First-principles data

GeSi2N4 [P21/m], (010) surface, 5.9 Å film; WC (remark: doubtful: it includes the strain energy of another functional's geometry); surface energy σ 2.51 J/m2
Cd4Zn2Te3S3 [C2, monoclinic]; WC (remark: doubtful: it includes the strain energy of another functional's geometry); heat of formation -0.49 eV atom⁻¹
B11 TiAu [P4/nmm], Nb substituting for Ti, 1 in 16; PET-OMat-S (machine-learned potential); substitutional energy 0.53 eV
wurtzite aluminium phosphide, (11-20) face, 7.8 Å film; rSCAN; ionisation energy 6.19 eV
lonsdaleite (carbon); PBE0@PBE; calculated widest band gap in the vicinity of the Fermi level 4.999 eV; calculated energy of the lowest unoccupied state relative to the highest occupied state 4.999 eV [experiment: C (diamond, Fd-3m): band gap 5.47 eV]
Zn3SeTe2 [I-4m2, tetragonal], substitutional Sb on the Te site, 1 in 10; PBE+D3 (remark: doubtful); net μ_spin per cell 0.409 μ_B; largest single-site spin moment (m_max) 0.120 μ_B
potassium scandium bromide (KScBr4) [Cmmm, orthorhombic], (010) face, 15.9 Å film; PBE; surface energy σ 0.03 J/m2
Co-Cu compound CoCu3 [Pm-3m, cubic]; PBE; magnetic moment per atom 0.31 Bohr magnetons per atom
CaGeN2 [I-42d, tetragonal], substitutional B on the Ge site, 1 in 8; PBEsol (remark: doubtful: the moment doesn't fit the electron count, so bands are partly filled on this k-mesh); net μ_spin per cell 0.894 μ_B; largest single-site spin moment (m_max) 0.087 μ_B
In2SbAs [P-4m2, tetragonal], neutral As-on-In antisite defect (next to 4 As), 32-atom cell, from the pure elements; PBE; formation energy 1.51 eV
Al2PSb [P-4m2, tetragonal], substitutional Sn on the Sb site, 1 in 8; PBE+D3(BJ) (remark: doubtful); substitutional energy 1.30 eV
GeSiO4 [C2221, orthorhombic], (110) face, 10.0 Å film; PBE; calculated band-gap energy 3.76 eV
HfCl4 (hafnium tetrachloride) [P2/c, monoclinic]; PBE+D3(BJ); a-axis lattice constant 6.312 angstrom; lattice constant b 7.385 angstrom; cell length c 6.176 angstrom; D_calc 3.900 g/cc; mean nearest-neighbor separation 2.376 angstrom; lattice angle β of the conventional cell 108.7 degrees [experiment: a = 6.327, b = 7.377, c = 6.2 Å (diffraction, on the paper's own axes), density 3.9 g/cm³]
hafnium titanium silicide (HfTiSi4) [C2/m, monoclinic], (001) face, 6.4 Å film; PBEsol; DOS near EF (about ±0.2 eV) 0.401 states/eV per atom
lanthanum aluminum gallium oxide (LaAl2GaO6) [R3, rhombohedral]; PBEsol; heat of formation -2.81 eV atom⁻¹
strontium copper oxide (SrCu2O2) [I41/amd, tetragonal], substitutional F on the O site, 12.5% F; PBE; cell length c 10.20 angstrom; average of the 2 shortest interatomic distances from the doping site 2.496 angstrom; per-atom volume change ΔV/V0 2.127 %
ruthenium tungsten oxide (RuWO5) [Pmma, orthorhombic]; r²SCAN+rVV10; DOS near EF (about ±0.4 eV) 0.188 states/eV per atom
titania(B) [C2/m, monoclinic], (110) face, 10.7 Å film; SevenNet-l3i5 (machine-learned potential); surface energy σ 0.58 J/m2 [experiment: TiO2 (rutile, P42/mnm): mean surface energy 2.2 J/m² (calorimetry)]
Sn4S4Te3Se [P3m1], sheet, 2 layers; PBE+D3(BJ) (remark: doubtful); E_vac − EF 4.81 eV
CoPt2Si6 [Immm]; r²SCAN (remark: doubtful: it includes the strain energy of another functional's geometry); heat of formation -0.45 eV atom⁻¹
Ti6CP5 [P2/m, monoclinic], substitutional O on the P site (site 2 of 3), 10% O; PBEsol; DOS near EF (about ±0.4 eV) 0.568 states/eV per atom
D023 zirconium trialuminide [I4/mmm, tetragonal], (100) face, 4.0 Å film; MS2 (remark: doubtful: it includes the strain energy of another functional's geometry); surface energy σ 1.82 J/m2
Co3NiGeSi3 [Pm, monoclinic]; r²SCAN (remark: doubtful: it includes the strain energy of another functional's geometry); heat of formation -0.36 eV atom⁻¹
HfZr2CN2 [P3m1], neutral N vacancy (next to 6 Zr), 24-atom cell, from the pure elements; PBEsol; formation energy 3.42 eV